[PBEsol] TiTaIr2Co4 (P4mm), Fe substituting for Ir, 1 in 8: electronic DOS in a window of about ±0.4 eV centered on the Fermi energy = 1.066 states/eV per atom, spin polarization near the Fermi level = -1.82 %, total spin moment per cell = 1.272 Bohr magnetons, highest spin moment of any atom = 1.549 Bohr magnetons
[r²SCAN] Ga2AlNAs2 (Cm), (010) surface plane, 7.5 Å slab: IP = 5.43 eV
[optB88-vdW] BaPt4In6 (I-42m) (remark: doubtful: it includes the strain energy of another functional's geometry): ΔH_f = -0.52 eV atom⁻¹
[r²SCAN] CrPt3 (I4/mmm), neutral Pt_Cr center, calculated in a cell of 32 atoms: electronic DOS in a window of about ±0.4 eV centered on the Fermi energy = 0.985 states/eV per atom, spin polarization near the Fermi level = 6.26 %, total spin moment per cell = 2.562 Bohr magnetons, highest spin moment of any atom = 3.188 Bohr magnetons
[optPBE-vdW] HfVS2Se2 (Cm): electronic DOS in a window of about ±0.2 eV centered on the Fermi energy = 0.463 states/eV per atom, spin polarization near the Fermi level = 83.58 %, highest spin moment of any atom = 1.163 Bohr magnetons
[PET-OMat-S (machine-learned potential)] BaIn2Ir4Sn4 (I-42m), Pb_Sn center, 1 out of 12: substitutional energy = 0.76 eV
[AM05] MgCd3Hg3Te7 (Cm), neutral Te_Hg center (site 3 of 3), relative to the pure elements, supercell of 42 atoms (remark: doubtful: it includes the strain energy of another functional's geometry): energy of formation = 1.54 eV
[HSE12] GeSi3 (Pmmn), (001) surface plane, 21.9 Å slab, dangling bonds saturated with H: IP = 5.15 eV
[SCAN+rVV10] AgBiF4 (I41md), Sn substituting for Bi, 1 in 4: theoretical electronic gap between occupied and empty levels = 0.230 eV
[PBEsol] GeO2 (C2/m): theoretical E_g = 2.21 eV [measured: GeO2 (rutile, P42/mnm): band gap = 4.68 eV (10 K, optical absorption)]
[PBEsol+DMFT] 211 MAX phase vanadium aluminum carbide: largest persistent d-electron local moment in the paramagnet = 0.147 Bohr magnetons, highest instantaneous on-site magnetic moment of the d electrons = 1.790 Bohr magnetons
[r²SCAN] Al3B5P5As3 (P3m1), Se_P center (site 1 of 5), 1 out of 15: unit cell dimension a = 3.507 angstrom, c-axis lattice parameter = 23.68 angstrom, volumetric strain based on volume per atom = 1.150 %
[HSE06] BeZnSe2 (P-4m2), neutral Be interstitial, 32-atom cell: theoretical largest energy gap near the Fermi level = 1.532 eV, theoretical electronic gap between occupied and empty levels = 1.153 eV
[SevenNet-0 (machine-learned potential)] ScTi2Co3 (P4/mmm): ΔH_f = -0.46 eV atom⁻¹
[HISS] CrPd14Te (P4/mmm), neutral Cr_Pd center (site 4 of 5), calculated in a cell of 32 atoms: total spin moment per cell = 9.251 Bohr magnetons, highest spin moment of any atom = 3.679 Bohr magnetons
[HSE03] BaGd2PdO5 (P4/mbm), (101) surface, 8.7 Å film: IP = 4.81 eV
[PBEsol] PuRh2 (Fd-3m), neutral Rh vacancy, 24-atom cell: mean outward NN displacement Δr around the defect = -0.066 angstrom, maximum host-atom displacement = 0.071 angstrom
[HSEsol] Ga4Te2SeS, neutral V_Ga center (site 5 of 8) in a sheet, calculated in a cell of 32 atoms (remark: doubtful): EA = 5.54 eV
[HSE06] In2Sn3S7 (P21/m), neutral V_S center (site 2 of 7), calculated in a cell of 48 atoms: mean outward NN displacement Δr around the defect = 0.127 angstrom, maximum host-atom displacement = 1.010 angstrom
[PBEsol] strontium tungstate (SrWO4) (C2/c), K_Sr center, 1 out of 4 (remark: doubtful: it relaxed to a cell whose proportions differ from the given one's by over 8%): substitutional energy = 5.50 eV
[HSE06] KRuTeO6 (P312), (11-20) surface plane, 10.4 Å slab (remark: not the ground state): net magnetic moment μ = 0.22 μB/atom
[HSE06] Sc4InBiN2 (P-6m2), (11-20) surface plane, 8.2 Å slab (remark: doubtful: it includes the strain energy of another functional's geometry): surface energy σ = 1.22 J/m2
[r²SCAN] SrPdSb (I41md), (100) surface plane, 6.7 Å slab: mean nearest-neighbor separation = 2.803 angstrom, slab thickness d between the centres of the outermost atoms = 5.152 angstrom, shortest nearest-neighbor distance = 2.550 angstrom
[HSE06] Sr2VN3 (C2/c), (001) surface plane, 12.2 Å slab: theoretical E_g = 2.76 eV